DFT results

* SnLaSbO6 (P312): r²SCAN magnetic moment per atom 0.00 μ_B/atom
* RuBaKO4 (P4/nmm), double counting: following, kelvin: 600: PBEsol+DMFT at 600 K, paramagnetic PM-phase electronic gap within DMFT 0.0 eV, largest dynamically screened local magnetic moment along a single axis in the paramagnetic phase (DMFT) 2.0 μ_B, maximum instantaneous local moment along a single axis (DMFT) 2.43 μ_B
* MnBiLaBaO6 (P-1): r²SCAN+U calculated bandgap 0.49 eV
* LiLuW2O8 (P2/c): r²SCAN high-frequency dielectric constant ε∞ (r2SCAN) 4.16
* Al2CuSc (Cmcm): r²SCAN volume 16.3 Å3/atom
* Ni2MnSi (Fm-3m): r²SCAN volume 11.3 Å3/atom
* Pt2HfIn (P63/mmc): r²SCAN magnetic moment per atom 0.00 μ_B/atom
* SrKI3 (Pnma): r²SCAN+rVV10 crystal density 3.87 g/cc, formation energy with respect to competing phases 15 meV per atom, energy of cohesion 3.29 eV/atom
* Rh3Te4 (C2/m): optB86b-vdW volume 22.0 Å3/atom
* alpha-chromium oxide hydroxide (R3m): r²SCAN+U+rVV10 volume 8.6 Å3/atom [lab value: volume = 8.56 Å³/atom (300 K, diffraction)]
* Fe2ErSi2 (I4/mmm), nonmagnetic calculation: PBE elastic shear modulus 82 GPa, modulus of elasticity 208 GPa
* Mn7ReN2 (P4/mmm): r²SCAN enthalpy of formation -0.24 eV/atom